Computed values

At the PET-OMat-S (machine-learned potential) level, Nb2Rh2BiSb (P-4m2) shows a highest zone-centre vibration of the computed cell of 209.2 cm⁻¹ and an energy of mixing from NbRhSb and NbRhBi in the F-43m structure of -1.411 meV/atom. At the GGA-PBEsol level, Mo5Ru3 (Cmmm) shows a lowest optical phonon at the zone centre (negative if imaginary) of -52.77 cm⁻¹. At the HSE level, BaIrRhO6 (P312) (under uniaxial strain of -0.5% in the [0001] direction) (remark: doubtful) shows a theoretical band gap of 0.47 eV. According to GGA-PBEsol, Zr2CN4 (P-3m1) has a lowest optical phonon at the zone centre (negative if imaginary) of 148.4 cm⁻¹, a mean electronic relative permittivity of 7.053, a long-wavelength refractive index (mean over directions) of 2.656 and a birefringence (extraordinary less ordinary index) of 0.298. At the GGA-PBEsol level, La4S2TeSeH4 (C2/m) (biaxial ε_∥ = +0.8%, (001) plane) (remark: without LO-TO splitting) shows a highest zone-center phonon of 1079 cm-1. According to HSE, ZnZrO3 (R-3) (on the lattice of ZnTiO3) has a theoretical band gap of 5.55 eV. According to rMS-RPBEl, Mg2Pb3 (R-3m) (shear strain of +1.2% between the [0001] and [11-20] directions) has a density of states within about 0.2 eV of the Fermi level of 0.487 states/eV per atom. At the r²SCAN level, In2LuAlSe4S2 (P1) shows an electron effective mass of 0.18 m_e. At the GGA-PBEsol level, Sr2Hf2ZrO8 (C2/m) shows a static dielectric constant of 15.6. According to PET-OMat-S+D3(BJ) (machine-learned potential), In3Ga2P3Sb2 (R3m) (+1% uniaxial strain along [1-100]) has an energy relative to the unstrained cell of 0.478 meV/atom and a uniaxial stress, positive in tension of 0.572 GPa. According to r²SCAN, In4Se3S (R3m) has a hole mass (harmonic mean over directions) of 0.260 m_e. In the lab, unstrained V2O5 (Pmmn) shows a volume of 12.65 Å³/atom (diffraction). According to r²SCAN+D3(BJ)-ATM, high-pressure delta-vanadium pentoxide (biaxial ε_∥ = +3%, (010) plane) has a volume of 10.5 Å³/atom.